ordered MoS0.75Te1.25 in Pm, monoclinic; LDA; electronic DOS in a window of about ±0.4 eV centered on the Fermi energy: 0.390 states/eV per atom
Pb3HfNb2O9 in Cmmm, orthorhombic, +2% (100) biaxial strain, out-of-plane dimension fixed; LDA; electronic DOS in a window of about ±0.4 eV centered on the Fermi energy: 0.320 states/eV per atom; total energy per atom referenced to zero strain: 12.87 meV/atom; ⟨σ_∥⟩ (tension positive): 7.928 GPa
GeSi3C3Sn in Pm, monoclinic, uniaxial ε_[001] = +1.5%, ε_⊥ = 0; PW91; electronic DOS in a window of about ±0.4 eV centered on the Fermi energy: 0.091 states/eV per atom
LuLaRu6Si4 in P6/mmm; PBEsol (remark: doubtful); electronic DOS in a window of about ±0.4 eV centered on the Fermi energy: 0.808 states/eV per atom
TiTa2Nb3N6 in P3m1, trigonal, (0001) plane strained biaxially by -1.6%; LAK; electronic DOS in a window of about ±0.4 eV centered on the Fermi energy: 0.262 states/eV per atom
CrTiCN in Cm, monoclinic; LDA; electronic DOS in a window of about ±0.4 eV centered on the Fermi energy: 0.557 states/eV per atom; largest single-site spin moment (m_max): 1.240 μB
ZrV5CN5 in P3m1, trigonal; r2SCAN; electronic DOS in a window of about ±0.4 eV centered on the Fermi energy: 0.412 states/eV per atom
MgCo6Ge6 in P6/mmm, hexagonal; PBE; electronic DOS in a window of about ±0.4 eV centered on the Fermi energy: 0.601 states/eV per atom
NbW3S8 in Pmm2, orthorhombic; LDA (remark: doubtful); electronic DOS in a window of about ±0.4 eV centered on the Fermi energy: 0.231 states/eV per atom
ZrMn2 Laves phase; PBE; electronic DOS in a window of about ±0.4 eV centered on the Fermi energy: 1.278 states/eV per atom; spin polarization near the Fermi level: 11.17 %
HfZr2NbO8 in Pmm2, orthorhombic, +3% strain applied along the [100] axis; PBE (remark: doubtful); electronic DOS in a window of about ±0.4 eV centered on the Fermi energy: 0.257 states/eV per atom
TaWO4 in I41md, tetragonal; PBE; electronic DOS in a window of about ±0.4 eV centered on the Fermi energy: 0.312 states/eV per atom
Mn3SnC in R-3m, rhombohedral; r2SCAN; electronic DOS in a window of about ±0.4 eV centered on the Fermi energy: 0.594 states/eV per atom; largest single-site spin moment (m_max): 2.600 μB [expt.: Mn3SnC (cubic antiperovskite, Pm-3m): ordered moment 2.4 μB (powder, for Mn, neutron diffraction)]
WReS4 in P21/m, monoclinic, P = 6 GPa; vdW-DF-cx; electronic DOS in a window of about ±0.4 eV centered on the Fermi energy: 0.279 states/eV per atom
FePd2Pt in Fmmm, orthorhombic, AFM, alternating (001) planes; BLYP; electronic DOS in a window of about ±0.4 eV centered on the Fermi energy: 0.958 states/eV per atom; largest single-site spin moment (m_max): 3.195 μB
δ-MoN in P63mc, hexagonal, (0001) plane strained biaxially by -0.8%; r2SCAN; electronic DOS in a window of about ±0.4 eV centered on the Fermi energy: 0.365 states/eV per atom; total energy per atom referenced to zero strain: 2.717 meV/atom; ⟨σ_∥⟩ (tension positive): -5.112 GPa